Simulation summary

Calculations on CdFe₂HfO₆ (Pbcm, no. 57) with r2SCAN+U yield a cell volume per atom of 12.0 A^3/atom.
With HSE06+D3, we obtain for Bi₂Cu₂Se₅ (P-3m1, no. 164) a cell volume per atom of 24.1 A^3/atom.
With r2SCAN+rVV10, we obtain for Ti2VMoTe5 (C2/m) a cell volume per atom of 23.8 A^3/atom.
With r2SCAN, we obtain for GaGdO₂ (P2₁, no. 4) a cell volume per atom of 14.9 A^3/atom.
With r2SCAN, we obtain for Sc2Ta3Ir5 (P2/m) a cell volume per atom of 16.2 A^3/atom.
Calculations on B₂FeO₆Ti (C2/c, no. 15) with r2SCAN+U yield a cell volume per atom of 8.5 A^3/atom.
With r2SCAN, we obtain for GaSnV₂ (P4/nmm, no. 129) a cell volume per atom of 16.7 A^3/atom.
Calculations on Mn7As3 (P4) with r2SCAN+rVV10 yield a cell volume per atom of 15.2 A^3/atom.
Calculations on S₅Sc₂ (Fmmm, no. 69) with r2SCAN+rVV10 yield a cell volume per atom of 23.6 A^3/atom.
With r2SCAN+rVV10, we obtain for AlAsO₄Sn (P4₂/m, no. 84) a cell volume per atom of 13.3 A^3/atom.
With r2SCAN, we obtain for CMnTa₂ (P6₃/mmc, no. 194) a cell volume per atom of 14.5 A^3/atom.
Calculations on CoCuIn₂Se₅ (P-1, no. 2) with r2SCAN+rVV10 yield a cell volume per atom of 23.4 A^3/atom.
Calculations on Ir₃Si₄W (Cm, no. 8) with r2SCAN yield a cell volume per atom of 14.3 A^3/atom.
With r2SCAN, we obtain for BiILi₂O₅ (P4mm, no. 99) a cell volume per atom of 16.1 A^3/atom.
With r2SCAN, we obtain for BC₂V₃ (C2, no. 5) a cell volume per atom of 9.3 A^3/atom.
With PBEsol, we obtain for Lu3InC (Pm-3m) a cell volume per atom of 20.9 A^3/atom.
Calculations on BGaO₅Si (P2₁/c, no. 14) with r2SCAN yield a cell volume per atom of 11.1 A^3/atom.
With r2SCAN, we obtain for Ti4CrMnInAl (R3m) a cell volume per atom of 16.7 A^3/atom.
With r2SCAN+U, we obtain for AgCo₂O₄ (Pmmn, no. 59) a cell volume per atom of 11.2 A^3/atom.
With r2SCAN, we obtain for CoCuNiPd₂ (I4mm, no. 107) a cell volume per atom of 12.7 A^3/atom.
With r2SCAN+rVV10, we obtain for Se₅Zr₃ (P-1, no. 2) a cell volume per atom of 24.1 A^3/atom.
With r2SCAN, we obtain for NaNbO₆SrV (P2₁, no. 4) a cell volume per atom of 11.9 A^3/atom.
With r2SCAN, we obtain for AlH₄Na (P2₁/c, no. 14) a cell volume per atom of 10.0 A^3/atom. Measurements on AlH4Na (I41/a) find a volume of 11.92 Å³/atom (diffraction).
With r2SCAN, we obtain for Nb₅O₇ (P4/mmm, no. 123) a cell volume per atom of 12.2 A^3/atom.